When PtNiAgAl$_{3}$ in P4mm, #99 (lattice parameters set to PtNiCuAl$_{3}$ values) is calculated with r²SCAN-L, the DOS near E$_{F}$ (about ±0.2 eV) is 0.276 states/eV per atom.
We ran PBEsol on TiCr$_{5}$ in C2/m, #12 and found that its DOS near E$_{F}$ (about ±0.2 eV) is 0.650 states/eV per atom, its G$_{H}$ is 93.82 GPa, its VRH-averaged elastic modulus E is 249.2 GPa, its VRH Poisson's ratio is 0.328, its aggregate compressional wave velocity V$_{P}$ is 7.124 km/s and its speed of sound (shear waves, polycrystal) is 3.602 km/s.
When anhydrite (CaSO$_{4}$) (uniaxial strain ε = +0.8% along [100]) is calculated with PBEsol, the volume per atom is 13 Å³/atom. Experimentally, unstrained CaSO4 (Cmcm) has a volume of 12.73 Å³/atom (diffraction).
When NbV$_{2}$Rh$_{3}$ in P4/mmm, #123 is calculated with r²SCAN, the a-axis length is 2.773 angstrom, the c-axis length is 11.03 angstrom, the density is 9.859 g/cm³ and the avg. NN distance r$_{NN}$ is 2.631 angstrom.
When NbMoS$_{3}$Se in P3m1, #156 (uniaxial strain ε = +1.5% along [11$\bar{2}$0]) is calculated with rVV10, the volume per atom is 20 Å³/atom.
We ran PBEsol on TiTe in Pnma, #62 and found that its wavenumber of the lowest-lying optical phonon at the Brillouin zone centre (negative if imaginary) is 83.91 cm^-1.
We ran rSCAN on Pt$_{2}$AuZn in Pmm2, #25 and found that its DOS near E$_{F}$ (about ±0.2 eV) is 0.370 states/eV per atom and its average v$_{F}$ is 7.067 10⁵ m/s.
When La4PAsSb2 in P2/m (-1% uniaxial strain along [001]) is calculated with PET-OMat-S (machine-learned potential), the wavenumber of the lowest-lying optical phonon at the Brillouin zone centre (negative if imaginary) is 66.17 cm^-1.
When Sr2Au4ZnAgAl4 in C2/m (at 1 GPa) is calculated with PET-MAD-S 1.6 (machine-learned potential) (remark: without LO-TO splitting), the highest-frequency Γ mode without LO–TO splitting is 301 cm^-1.
We ran SevenNet-l3i5 (machine-learned potential) on Mg$_{3}$Hf$_{2}$ZrO$_{9}$ in Cmmm, #65 and found that its wavenumber of the lowest-lying optical phonon at the Brillouin zone centre (negative if imaginary) is -292.4 cm^-1.
We ran HSE06 on Pb$_{3}$Cl$_{3}$I$_{2}$Br in R3, #146 (remark: doubtful: it includes the strain energy of another functional's geometry) and found that its alloy formation enthalpy from the P3m1 parent compounds PbClI and PbClBr is 0.693 meV atom⁻¹.
When BeLiVO4 in I-4 is calculated with r²SCAN, the a-axis length is 4.492 angstrom, the c-axis length is 7.630 angstrom, the density is 2.824 g/cm³, the avg. NN distance r$_{NN}$ is 1.696 angstrom, the shortest Li–X distance (X in the first shell) is 2.035 angstrom and the largest Li–ligand distance in the first coordination shell is 2.035 angstrom.